Computed values

In the lab, unstrained BaNiO3 (P63/mmc) shows a volume of 13.20 Å³/atom (diffraction). 2H-BaNiO3 (space group P63/mmc, no. 194) (-2% (0001) biaxial strain) was studied in HSE06, where its volume per atom equals 13 A^3/atom.

InSb3Se2Te4 (space group Imm2) was studied in r2SCAN, where its mean density of states in a window of roughly ±0.2 eV centred on EF equals 0.465 states/eV per atom.

Ca2LaBiO6 (space group C2/m) was studied in r2SCAN, where its transverse elastic wave velocity in the polycrystal equals 2.909 km s⁻¹ and its Debye temperature ΘD from the average sound velocity equals 391.6 K.

Ca2CoAu3 (space group C2/m) was studied in r2SCAN, where its magnetic moment equals 0.0 μB per atom.

Within PET-MAD-S 1.6 (machine-learned potential), In3AlGaPAs4 (space group C2, no. 5) (-3% (100) biaxial strain) is found to have a strain energy of 12.88 meV per atom and an average in-plane stress (tensile positive) of -2.801 GPa.

NiCuAl4 (space group C2/m, no. 12) was studied in r2SCAN, where its formation enthalpy equals -0.2 eV per atom.

Within MS0, Nb3B4 (space group Immm) (+2% biaxial strain in the (100) plane, other dimensions held) is found to have a mean density of states in a window of roughly ±0.2 eV centred on EF of 0.308 states/eV per atom.

Within r2SCAN, MgMoN2 (space group P63/mmc, no. 194) (-1.5% (0001) biaxial strain) is found to have a hole effective mass (harmonic mean over directions) of 0.436 m₀.

Within SevenNet-0 (machine-learned potential), V5Ru (space group P4/mmm, no. 123) is found to have a formation enthalpy of -0.2 eV per atom.

Within PET-OMat-S (machine-learned potential), AsS2 (space group P63/mmc) (remark: doubtful: it includes the strain energy of another functional's geometry) is found to have a ΔE (vs. C2/m phase) of 352.8 meV per atom.

Within TM, Mo4GaTe4Se4 (space group F-43m) (+0.75% biaxial strain in the (001) plane) (remark: doubtful: the smearing may have much effect on the result) is found to have a spin polarisation near the Fermi level of -12.62 % and a maximum spin magnetic moment on a single atom of 0.198 Bohr magnetons.

Within N12, KGa6 (space group Pm-3m, no. 221) is found to have a formation enthalpy of 0.1 eV per atom.

Within r2SCAN, Al8PAs5Sb2 (space group R3m, no. 160) (+1% (11-20) biaxial strain) is found to have a calculated Eg^dir of 1.007 eV.

C4H5N3O5 (space group P-1, no. 2) was studied in vdW-DF-C09 (remark: doubtful: it includes the strain energy of another functional's geometry), where its formation enthalpy equals -0.6 eV per atom.

C2N2O6S2 (space group C2/c, no. 15) (P = 1.5 GPa) was studied in r2SCAN+D3(BJ), where its lattice parameter along the a axis equals 6.594 Å, its b-axis lattice constant equals 7.651 Å, its unit cell dimension c equals 11.30 Å, its crystallographic density Dx equals 2.483 g/cm^3, its nearest-neighbor distance averaged over all atoms equals 1.350 Å and its shortest N nearest-neighbour distance equals 1.279 Å.

O (space group P41212, no. 92) (P = 4 GPa) was studied in PBEsol+D3, where its magnetic moment equals 1.0 μB per atom.

C2ZnN2Se2 (space group P21/c, no. 14) was studied in r2SCAN+D3(BJ), where its hole effective mass (harmonic mean over directions) equals 1.604 m₀.

Measurements on TaCo2 (Fd-3m) find a volume of 12.59 Å³/atom (diffraction). Within EAM (force field), C14 TaCo2 is found to have a volume per atom of 13 A^3/atom.

Within HSE06, Sr2SnF8 (space group C2/m, no. 12) is found to have a calculated Eg^dir of 6.715 eV and a median energy of optical transitions of 15.98 eV.

CaAg2 (space group Imma, no. 74) (-1% (001) biaxial strain) was studied in mBEEF, where its calculated Eg equals 0.0 eV.

Within PET-OMAD-S (machine-learned potential), TiVN2 (space group R-3m, no. 166) (uniaxial strain ∥ [11-20]: -1.2%) is found to have a strain energy of 1.347 meV per atom and a σ_uniaxial (tensile > 0) of -4.181 GPa.

Ca2MgZnN (space group P4/mmm) was studied in r2SCAN, where its compression modulus equals 57 GPa.

Pd3Si4 (space group R-3m, no. 166) (+2.4% (0001) biaxial strain) was studied in r2SCAN, where its lattice parameter along the a axis equals 3.890 Å, its unit cell dimension c equals 26.00 Å, its crystallographic density Dx equals 6.312 g/cm^3, its nearest-neighbor distance averaged over all atoms equals 2.490 Å, its shortest Si nearest-neighbour distance equals 2.426 Å and its maximum distance from Si to its first-shell neighbors equals 2.671 Å.

In2Au2Al3Sb7 (space group R3m, no. 160) (in the unit cell of In2Ga2Al3Sb7) was studied in HSE06, where its calculated Eg equals 0.0 eV.